akimotoite (MgSiO3) (R-3), +2% uniaxial strain along [0001], other dimensions held by HSE06@PBE -> computed energy band gap 7.8 eV [experimental value: unstrained MgSiO3 (enstatite, Pbca): band gap = 8.8 eV (300 K, normal-incidence specular reflectance)]
BaPbHf2O6 (No. 123) by PBEsol -> computed energy band gap 3.3 eV
WSeTe (Pm), +2% biaxial strain in the (001) plane, other dimensions held by PBE -> computed energy band gap 0.0 eV
Ag2Mg2CS (P4mm), on the lattice of Na2Mg2CS by PBE -> computed energy band gap 0.5 eV
Ta3V3GaGe (No. 146), at 10 GPa by PBEsol -> computed energy band gap 0.0 eV
Hf3Zr2Se10 (No. 164), +1% biaxial strain in the (0001) plane, other dimensions held by HSE06@PBE -> computed energy band gap 1.0 eV
GdFe5 (No. 191) by WC -> computed energy band gap 0.0 eV
molybdenum phosphide (MoP) (No. 187) by SCAN -> computed energy band gap 0.0 eV [experimental value: band gap = 0 eV (a metal, no gap)]
orthorhombic germanium monosulfide by PBE0 -> computed energy band gap 2.7 eV [experimental value: band gap = 1.56 eV (orthorhombic layered alpha-GeS, 300 K, optical absorption)]
GeMnO3 (No. 148), on the lattice of GeTiO3 by HSE06 -> computed energy band gap 0.9 eV
Li2Ag2Sn2Sb3As (No. 42) by SCAN -> computed energy band gap 0.0 eV
tetragonal lead titanium oxide (No. 99), +4.5% uniaxial strain along [110], other dimensions held by GW (G0W0 from LDA) -> computed energy band gap 3.1 eV
In3BP2As2 (Pm) by HSE06 (remark: doubtful: the step to a band edge, which was taken from another method's bands, may not hold here) -> computed energy band gap 0.0 eV
KNaGeF6 (No. 216), -1.5% biaxial strain in the (001) plane, other dimensions held by HSE06@PBE -> computed energy band gap 8.1 eV
CuAgCr2Ti2S8 (No. 44), +2% uniaxial strain along [100] by HSE06 -> computed energy band gap 0.6 eV
Ti2Si2N4SO (Cm), -1.5% biaxial strain in the (001) plane, other dimensions held by PBE -> computed energy band gap 2.0 eV
GeSi9 (I-4), -2.4% biaxial strain in the (001) plane by HSEsol -> computed energy band gap 0.8 eV
Pt2GeSi (No. 6), at 4 GPa by PBEsol -> computed energy band gap 0.0 eV
stannite CuZn2GaS4, +1.5% uniaxial strain along [001], other dimensions held by PBEsol -> computed energy band gap 1.2 eV
Sb3As (No. 166) by PBEsol -> computed energy band gap 0.0 eV
TeSe2 (No. 96), +1% biaxial strain in the (110) plane by HSE03 (remark: doubtful: the step to a band edge, which was taken from another method's bands, may not hold here) -> computed energy band gap 1.0 eV
Ga4AsP3 (No. 215), -1.2% uniaxial strain along [110] by LDA -> computed energy band gap 1.0 eV [experimental value: GaP0.75As0.25 (alloy, F-43m): band gap = 2.12 eV (300 K, indirect, single-crystal epitaxial film, optical measurement)]
lithium tantalate (LiTaO3) (No. 15), -3% biaxial strain in the (100) plane, other dimensions held by PBE -> computed energy band gap 4.1 eV [experimental value: unstrained LiTaO3 (R3c): band gap = 4.8 eV]
MgZn3Se4 (No. 156), +4.5% biaxial strain in the (0001) plane by PBE -> computed energy band gap 1.0 eV